Computed values

HSE03 run on In3TiZr4 in I4/mmm, (100) face, 6.5 Å film finished: calculated band gap = 0.0 eV
rev-vdW-DF2 run on ZnHg2Cd2S5 in I-4m2, (100) face, 8.1 Å film finished: calculated band gap = 1.1 eV
LAK run on Sr3SiO in Pnma finished: calculated band gap = 0.7 eV; vs measured: band gap 0.84 eV (powder, diffuse reflectance)
HSE06 run on Ca2GaSi in Amm2 finished: calculated band gap = 0.0 eV
PBEsol run on CuRbFCl2 in I4/mcm, (100) face, 3.6 Å film finished: calculated band gap = 0.0 eV
PBEsol run on BiCaO2I in I4mm, (100) face, 6.0 Å film finished: calculated band gap = 0.4 eV
HSE06 run on BiCa4Te2Br in I4/mmm, (100) face, 9.4 Å film finished: calculated band gap = 1.9 eV
r2SCAN+rVV10 run on LiC2HO2 in P-1, (010) face, 9.4 Å film finished: calculated band gap = 3.4 eV
HISS+SOC run on BiSn3In in P21/m finished: calculated band gap = 0.0 eV
HSE06 run on ordered YTe0.5S0.5 in P63/mmc, (11-20) face, 6.0 Å film finished: calculated band gap = 0.0 eV
BEEF-vdW run on Zn3Pd2Ti in P4mm finished: calculated band gap = 0.0 eV
PBEsol run on AgSr2O2Br in R-3m, (11-20) face, 6.0 Å film finished: calculated band gap = 2.0 eV
HSE06 run on InPt2Sc3 in P4/mmm, (101) face, 9.4 Å film finished: calculated band gap = 0.0 eV
HSE06 run on Cu4Pd5 in I4/mmm, (110) face, 17.0 Å film finished: calculated band gap = 0.0 eV
PBEsol run on Al4NiPt3 in P4/mmm finished: calculated band gap = 0.0 eV
HSE06+D3 run on TiZrHf2Se8 in P2/m, sheet, 1 layer finished: calculated band gap = 0.9 eV